DFT results

Mg₈PtSi₂ (C2/m); r²SCAN; absorptive part of the interband relative permittivity at 3 eV 17; absorptive part of the interband relative permittivity at 5 eV 4.1
K₂NaNbOF₅ (I4mm); r²SCAN; highest spin moment in any atom-centred sphere 0.38 μB
Sc2MgAl (Fm-3m); r²SCAN; free-carrier plasma energy without interband screening 3.29 eV; lowest-energy plasmon 4.35 eV; threshold photon energy ħω_ib for interband absorption 0.41 eV; transparency bandwidth above the plasmon resonance 0.00 eV; plasmonic FOM (−Re ε/Im ε) at 633 nm 0.13; opaque-surface solar absorptance α_sol 44 %
Rb₄SiS₄ (P4₂/nmc); r²SCAN+rVV10 shifted to the HSE06 gap; energy at which direct absorption first reaches 1 per micrometre 4.29 eV; calculated absorption onset energy minus bandgap 0.44 eV; energy at which direct absorption first reaches 10 per micrometre 4.79 eV; linear absorption coefficient (direct transitions, 589 nm) 0.00 per μm; η_max of an ideal 0.5 μm thick solar cell (direct transitions only) 0.0 %
Sr₃AlP₃ (Cmce); r²SCAN+rVV10 shifted to the HSE06 gap; long-wavelength limit of the optical refractive index n∞ 2.69; electronic part of the relative permittivity (εel) 7.21; RI at 589 nm 3.18; optical anisotropy Δn in the long-wavelength limit 0.077; birefringence Δn at 589 nm 0.232; energy at which direct absorption first reaches 1 per micrometre 2.03 eV
CaIn₂HfO₆ (R3); r²SCAN; energy spacing of the two uppermost valence bands 0.00 eV
K2CeNb5O15 (P4/mbm); r²SCAN+U shifted to the HSE06 gap; index of refraction at 589 nm for light polarized perpendicular to the c-axis 2.26; refractive index n in the crystallographic c direction at λ = 589 nm 2.27
ordered Mg₀.₅Hg₀.₅S (Cm); r²SCAN; distance to the convex hull 36 meV/atom; E_coh 2.94 eV per atom; theoretical density 4.95 g cm⁻³; spin-orbit-corrected formation energy per atom -0.930 eV per atom
Tl3Ca2NpSe6 (C2/m); r²SCAN+rVV10; Np spin moment magnitude (with SOC) 2.49 μB
Ca2AuZn3Ge4 (P-4m2); r²SCAN; resistivity–mean free path product along the worst axis 55.0 ×10⁻¹⁶ Ω m²
C₁₆H₂₀N₂ (P2₁/c); r²SCAN+rVV10; hole effective mass along a* 1.9 m_e; hole effective mass along b 5.3 m_e; hole eff. mass (c direction) 6.9 m_e
SrCaPdSi₃ (Fmmm); r²SCAN; absolute value of the nuclear quadrupole coupling constant of calcium 0.749 MHz; position of the highest-frequency peak in the calcium NQR spectrum 0.149 MHz; electric field gradient Vzz at Pd 15.2 ×10²¹ V/m²; Pd-site field-gradient asymmetry parameter 0.02; absolute value of the nuclear quadrupole coupling constant of palladium 243 MHz; position of the highest-frequency peak in the palladium NQR spectrum 72.9 MHz
LaIrIn5 (P4/mmm); r²SCAN; hyperbolic window width 0.00 eV; mean imaginary part of the interband dielectric function from 800 to 2500 nm 30
Sr₂Bi₄Ti₅O₁₈ (P1); r²SCAN; mean Sr Bader volume 15.3 Å^3; mean Bi Bader volume 18.1 Å^3; mean Ti Bader volume 7.0 Å^3; mean O Bader volume 12.8 Å^3
(NH₄)₃(HSO₄)(SO₄) (C2); r²SCAN+rVV10; mean atoms-in-molecules (AIM) charge on N -1.17 e; mean atoms-in-molecules (AIM) charge on H 0.52 e; mean atoms-in-molecules (AIM) charge on S 4.04 e; mean atoms-in-molecules (AIM) charge on O -1.41 e
LaPd₄Pt₂ (I4/mmm); r²SCAN; La-5d N(EF) per eV per La atom 0.21; La-4f N(EF) per eV per La atom 0.018; Pd-4d N(EF) per eV per Pd atom 0.45; Pt-5d N(EF) per eV per Pt atom 1.00
SrIn₄Sn (P6/mmm); r²SCAN; number of electrons in occupied 5p states per Sn atom 2.3; EF-referenced center of mass of the occupied Sn 5p partial DOS -2.91 eV
LaHSe (P63/mmc); r²SCAN; absolute value of the nuclear quadrupole coupling constant of hydrogen 0.026 MHz; position of the highest-frequency peak in the hydrogen NQR spectrum 0.019 MHz; electric field gradient Vzz at Se 2.77 ×10²¹ V/m²; Se-site field-gradient asymmetry parameter 0.00
CsIn₂NpCl₆ (R3); r²SCAN+rVV10; separation of the two highest valence bands in the VBM spin channel 0.12 eV; energy distance to the opposite-spin VBM 1.22 eV
NiAuZn (P2₁/m); r²SCAN; Ni-3d N(EF) per eV per Ni atom 0.73; Au-5d N(EF) per eV per Au atom 0.089; Zn-3d N(EF) per eV per Zn atom 0.008
orthorhombic lanthanum gallium oxide (Pnma); r²SCAN + SOC; r2SCAN band gap with spin-orbit coupling 4.39 eV [experimental value: band gap 4.4 eV]
Ti₂Ta₅ (I4/mmm); r²SCAN (remark: metallic, and in good metals electrons carry most of the heat); K/G 3.22; longitudinal wave velocity 4.16 km s⁻¹; shear sound velocity 1.95 km s⁻¹; average acoustic velocity 2.19 km s⁻¹; Debye temperature (ΘD) 250 K; minimal lattice thermal conductivity (k_min) 0.65 W m⁻¹ K⁻¹
La₄Cu₅As₈ (Amm2); r²SCAN; mean atoms-in-molecules (AIM) charge on La 1.60 e; mean atoms-in-molecules (AIM) charge on Cu 0.10 e; mean atoms-in-molecules (AIM) charge on As -0.86 e
Sr3Pd2Al9 (Immm); r²SCAN; resistivity–mean free path product along the worst axis 28.5 ×10⁻¹⁶ Ω m²
Ni₂Cu₃Zn₃ (P6̄2m); r²SCAN; mean Ni Bader volume 12.0 Å^3; mean Cu Bader volume 12.8 Å^3; mean Zn Bader volume 11.5 Å^3
Ta2Sb5S12 (C2/m); r²SCAN+rVV10; density of states at the Fermi level with spin-orbit coupling 0.18 per eV per atom
YbZrAs₂ (R3̄m); r²SCAN; resistivity–mean free path product along the worst axis 38.9 ×10⁻¹⁶ Ω m²
LaTiTeO6 (P312); HSE06; calculated energy band gap 0.59 eV
Mn2TaAl (P4/mmm); r²SCAN; enthalpy of formation -0.18 eV per atom
Tl₂ErBr₅ (C2/c); r²SCAN+rVV10; energy spacing of the two uppermost valence bands 0.00 eV
KPdF5 (C2/c); r²SCAN; mean atomic volume 17.7 Å³/atom
Na3Sr3SbAs2 (P-62m); r²SCAN+rVV10; number of electrons in occupied 4p states per As atom 4.9; centroid of the occupied As 4p PDOS (E_VBM = 0) -1.20 eV